Simulation summary

TASK run on Mg2CdHg4Te7 (space group R3m) finished: calculated widest gap near the Fermi level = 0.473 eV, calculated gap between filled and empty levels = 0.473 eV
r2SCAN meta-GGA run on BaAg3Te3 (space group R-3), neutral Te vacancy, 28-atom cell finished: density of states within about 0.4 eV of the Fermi level = 0.441 states/eV per atom
DFT (PBEsol) run on MgPtPd4 (space group Cmmm), (100)-oriented surface, film 3.9 angstroms in thickness finished: work function = 4.79 eV
HSE06 hybrid DFT run on Ag2GeS3 (space group Imm2), (100)-oriented surface, film 7.6 angstroms in thickness finished: calculated smallest direct gap = 2.408 eV; vs measured: bulk Ag2GeS3 (Cmc21): smallest direct gap = 2.13 eV (powder, UV-vis diffuse reflectance)
DFT-LDA run on CaMgP (space group I4/mmm), (100)-oriented surface, film 4.1 angstroms in thickness finished: electron affinity = 2.86 eV
HSE06+BSE run on Cs2Br2Cl3F (space group P3m1) finished: binding energy of the lowest direct exciton = 3.248 eV
DFT (PBEsol) run on Ca3Au2AgIn3 (space group P-62m), (10-10)-oriented surface, film 13.7 angstroms in thickness finished: calculated band gap = 0.00 eV
r2SCAN meta-GGA run on TiMo6CrN8 (space group P-1), neutral C interstitial (C_i), relative to the pure elements, supercell of 32 atoms finished: defect formation energy = 3.35 eV